Measurements on LiAsF6 (R-3) find a highest zone-centre phonon of 712 cm⁻¹ (powder, infrared absorption). PET-MAD-S 1.6 (machine-learned potential) gives LiAsF6 in C2/m (remark: without LO-TO splitting) a highest Γ-point phonon frequency of 678 1/cm.
GGA-PBEsol gives beta-GeO₈P₂Sr (+1% uniaxial strain along [010]) (remark: without LO-TO splitting) a highest Γ-point phonon frequency of 1176 1/cm.